Simulation summary

Q: What does PBEsol give for tetragonal V2FeGaN (P4/mmm)?
A: The V/N is 11.3 Å³/atom.

Q: What does MACE-MPA-0 (machine-learned potential) give for Mg3AuIn2 (P4/mmm)?
A: The V/N is 21.6 Å³/atom.

Q: What does r²SCAN give for orthorhombic Sc10Bi5Sb3Te2 (Amm2)?
A: The V/N is 26.4 Å³/atom.

Task: estimate the r²SCAN result for CuIrSnSe4 (Imma).
Answer: V/N 21.9 Å³/atom

Task: estimate the LDA result for CClN (Imm2).
Answer: V/N 19.0 Å³/atom
Experiment gives CClN (Pmmn) a volume of 21.63 Å³/atom (diffraction).

Task: estimate the PBEsol result for monoclinic ordered Ga0.75Al0.25Sb (Cm).
Answer: V/N 28.8 Å³/atom

Task: estimate the r²SCAN result for HfMoCN (P3m1).
Answer: V/N 11.4 Å³/atom

Task: estimate the r²SCAN result for monoclinic Ba3Ga4Ge2 (C2/m) (under biaxial strain of +1.5% in the (001) plane).
Answer: V/N 28.8 Å³/atom

Task: estimate the EAM (force field) result for cubic Au7Pb (Fm-3m).
Answer: V/N 18.5 Å³/atom

Q: What does rev-vdW-DF2 give for tetragonal Y2Sc2O (P4/mmm) (pressure: 6 GPa)?
A: The V/N is 19.7 Å³/atom.

Task: estimate the r²SCAN result for tetragonal VIr3Ga2 (P4/mmm) (pressure: 5 GPa).
Answer: V/N 13.5 Å³/atom

Q: What does PET-OMAD-S (machine-learned potential) give for Pd5Hg (P4/mmm)?
A: The V/N is 15.3 Å³/atom.

Q: What does MACE-MPA-0+D3(BJ) (machine-learned potential) give for triclinic C4H6Cl10Ge4 (P-1) (uniaxially strained by +0.5% along [010])?
A: The V/N is 20.7 Å³/atom.

Task: estimate the r²SCAN result for orthorhombic CsGaTe2 (Ama2).
Answer: V/N 46.6 Å³/atom
Experimentally, CsGaTe2 (C2/c) has a volume of 38.40 Å³/atom (diffraction).

Task: estimate the r²SCAN result for hexagonal CaGaSn (P6_3/mmc) (pressure: 2 GPa).
Answer: V/N 24.6 Å³/atom

Q: What does LDA give for tetragonal Au5Al2 (I4/mmm) (pressure: 2.5 GPa) (remark: doubtful: it relaxed to a cell whose proportions differ from the given one's by over 8%)?
A: The V/N is 15.8 Å³/atom.

Task: estimate the MACE-MPA-0 (machine-learned potential) result for orthorhombic MgNb2O5 (Cmcm).
Answer: V/N 12.6 Å³/atom

Task: estimate the PBEsol result for rhombohedral ordered Mg0.25Hg0.75S0.5Se0.5 (R3m).
Answer: V/N 26.5 Å³/atom

Q: What does PBEsol give for B2 LuZn (Pm-3m)?
A: The V/N is 20.3 Å³/atom.
As measured, LuZn (Pm-3m) has a volume of 21.27 Å³/atom (diffraction).

Task: estimate the r²SCAN+SOC result for monoclinic Ta5Al (C2/m) (pressure: 6 GPa).
Answer: V/N 17.2 Å³/atom

Task: estimate the vdW-DF-cx result for PbHgZn2Se4 (P3m1).
Answer: V/N 28.3 Å³/atom

Task: estimate the PBEsol result for tetragonal TiRu8 (I4/mmm).
Answer: V/N 13.6 Å³/atom

Q: What does PBEsol give for LaPdCuCd (R3m)?
A: The V/N is 20.8 Å³/atom.

Task: estimate the PET-OMat-S+D3(BJ) (machine-learned potential) result for monoclinic C10H16N4O4 (P2_1/c) (pressure: 1 GPa).
Answer: V/N 8.8 Å³/atom
In experiments on C10H16N4O4 (P21/c) at ambient pressure, the volume is 8.65 Å³/atom (100 K, diffraction).